Mg3SSeTe (Imm2, orthorhombic)
functional: HSE06
calculated band gap: 2.79 eV

2H-WS2 (P6_3/mmc, hexagonal), under uniaxial strain of +0.75% in the [11-20] direction
functional: vdW-DF-cx
volume: 17.7 Å³/atom
lab value: unstrained WS2 (P63/mmc): volume = 17.68 Å³/atom (diffraction)

NbRuAs (F-43m, cubic), using the NbRuSb cell parameters
functional: HSE06
calculated smallest direct gap: 2.221 eV

Na2NiZnO4 (P2/m), -1.2% uniaxial strain along [100]
functional: HSE06
remark: doubtful
calculated band gap: 1.20 eV

OsSi4P4 (P1, triclinic)
functional: r²SCAN
lowest optical phonon at the zone centre (negative if imaginary): 188.8 cm⁻¹
mean electronic relative permittivity: 13.15
long-wavelength refractive index (mean over directions): 3.627

Pd3Si2 (R-3m)
functional: BLYP
density of states within about 0.2 eV of the Fermi level: 0.444 states/eV per atom

NaBa4B3N6 (Im-3m, cubic)
functional: rVV10
volume: 18.0 Å³/atom
lab value: volume = 17.72 Å³/atom (diffraction)

RuPdGa2 (Fm-3m)
functional: SCAN
volume: 13.7 Å³/atom

VMnIrNi (Pmmm, orthorhombic), under uniaxial strain of +1% in the [100] direction
functional: r²SCAN
remark: doubtful
lattice constant a: 3.639 Å
lattice constant b: 3.709 Å
lattice constant c: 3.796 Å
density: 11.56 g/cm³
mean distance to the nearest neighbour: 2.598 Å
shortest distance from Ir to its first shell of neighbours: 2.598 Å

MgCd5S6 (Cm, monoclinic)
functional: PBEsol
highest zone-centre vibration of the computed cell: 335.1 cm⁻¹
energy of mixing from CdS and MgS in the F-43m structure: 0.395 meV/atom

InGaAl2N4 (R-3m, rhombohedral), under uniaxial strain of -2% in the [0001] direction
functional: PBEsol
energy relative to the unstrained cell: 6.198 meV/atom
uniaxial stress, positive in tension: -10.12 GPa

wurtzite ZnS (P63mc), -3% uniaxial strain along [1-100]
functional: PET-OMAD-S+D3(BJ) (machine-learned potential)
volume: 18.5 Å³/atom
lab value: unstrained ZnS (P63mc): volume = 19.81 Å³/atom (diffraction)